Calculated properties

Compound	Symmetry	Functional	Remark	Enthalpy of formation [eV atom⁻¹]	experiment
orthorhombic Mg3HgO4	Cmmm	r²SCAN	-	-2.20	-
tetragonal TaRu2	I4/mmm	GGA-PBEsol	-	-0.06	-
pyrite-type MgTe2	-	SCAN	doubtful: it includes the strain energy of another functional's geometry	-0.67	-
rhombohedral HfSH2	R3m	PET-OMAD-S (machine-learned potential)	-	-0.96	-
tetragonal ZrPdGe2	P4/nmm	GGA-PBEsol	-	-0.69	-
cubic YCu4In	F-43m	r²SCAN	-	-0.31	-
trigonal Hf3S3SeTe2	P31m	HSE06+D3(BJ)	-	-1.51	-
rhombohedral Cu3Pd	R-3m	RPA@PBEsol	doubtful: it includes the strain energy of another functional's geometry	-0.02	-
rhombohedral Nb4C3	R3m	GGA-PBEsol	-	-0.59	-
TiPtHg	P4/nmm	LDA	-	-0.53	-
tetragonal Al3N2P	I-4m2	N12	-	-0.77	-
HfNb2Ti3N6	P312	MACE-MPA-0 (machine-learned potential)	-	-1.32	-
orthorhombic Zr2TiSi6	C222	HSE	doubtful: it includes the strain energy of another functional's geometry	-0.53	-
CoRh4Ti5	P4/mmm	r²SCAN	-	-0.68	-
Cd3Be3Se4Te2	P3m1	PET-MAD-S 1.6 (machine-learned potential)	-	-0.62	-
orthorhombic Ca2Y2AgAuTe6	Amm2	LDA	doubtful: it includes the strain energy of another functional's geometry	-1.14	-
orthorhombic YTaO4	Cmc21	GGA-PBEsol	-	-3.29	YTaO4 (M' monoclinic, P2/c): formation enthalpy = -2067 kJ/mol (powder, 298 K, oxide melt solution calorimetry with literature oxide enthalpies)
monoclinic In4SbP3	Cm	GGA-PBEsol	-	-0.13	-
rhombohedral LiAlSe2	R-3m	PET-OMat-S (machine-learned potential)	-	-1.01	-
hexagonal Zr4CdSiC2	P-6m2	HSE	doubtful: it includes the strain energy of another functional's geometry	-0.77	-
orthorhombic Cs4Zn2SnSi	Amm2	SevenNet-l3i5 (machine-learned potential)	doubtful: it relaxed to a cell whose proportions differ from the given one's by over 8%	-0.06	-
Li2ZnCl2Br2	Cmmm	GGA-PBEsol	-	-1.47	-
cubic SrCaAg2	Fm-3m	r²SCAN	-	-0.24	-
rhombohedral NaIBr6	R-3	PBEsol+SOC	-	-0.52	-